First-principles data

Calculations on a sheet of VZrSe4 with PBE+rVV10L yield a D(E) averaged from about 0.2 eV below to about 0.2 eV above EF of 0.492 states/eV per atom, a spin polarisation in the vicinity of the Fermi level of 79.57 % and a maximum spin magnetic moment on a single atom of 1.207 μB. Calculations on Ag₂FCl [P4/mmm, #123] (at the lattice parameters of Na₂FCl) with PBEsol yield a mean nearest-neighbour distance of 2.607 Å and an average distance from the Ag site to its 6 nearest neighbors of 2.618 Å. With PBE, we obtain for RbLaMn4As4 [C2/m] a ΔEf of -0.54 eV per atom. With PET-OMat-S (machine-learned potential), we obtain for Pb3HfZr2Se9 [P3m1] an atomic volume of 30.5 Å³ per atom. With r2SCAN, we obtain for tellurium-I an atomic volume of 36.4 Å³ per atom. Measurements on Te (P3121) find a volume of 33.99 Å³/atom (diffraction). Calculations on orthorhombic iron(II) disulfide with r2SCAN yield a computed Eg of 1.24 eV. Calculations on AgAsS2 [R-3] with HSE06@PBE yield a computed lowest direct band-gap energy E_dir of 2.270 eV. In the lab, AgAsS2 (phase not stated) shows a smallest direct gap of 2.14 eV (293 K, photoconductivity spectral maximum). With AM05, we obtain for ordered In₀.₅Ga₀.₅P [P3m1, #156] (biaxially strained by +0.8% in the (0001) plane) a computed Eg of 0.44 eV. Measurements on unstrained In0.5Ga0.5P (alloy, F-43m) find a band gap of 1.9 eV (298 K, direct, random alloy (disordered Ga/In)). With PBEsol, we obtain for KLaFeTaO6 [F-43m] an average distance from the Ta site to its 6 nearest neighbors of 1.970 Å. Calculations on α-lead(II) oxide [P4/nmm, #129] with LDA yield an atomic volume of 18.9 Å³ per atom. In experiments on PbO (P4/nmm), the volume is 19.68 Å³/atom (77 K, diffraction). With LAK, we obtain for zinc-blende gallium phosphide a G_Hill of 55.82 GPa, a polycrystalline Young's modulus (Hill) of 135.7 GPa, a C11 of 132.0 GPa, a C12 of 53.38 GPa and a C44 of 70.61 GPa. Experimentally, it has a shear modulus of 58 GPa (zincblende, isotropic polycrystal average), a Young's modulus of 140 GPa, a C11 of 141.2 GPa (single crystal, 300 K), a C12 of 62.5 GPa (cubic, single crystal) and a C44 of 71.43 GPa. With LDA, we obtain for SbFeO₃ [R3c, #161] (in the ferromagnetic phase) (remark: doubtful) a D(E) averaged from about 0.2 eV below to about 0.2 eV above EF of 0.788 states/eV per atom.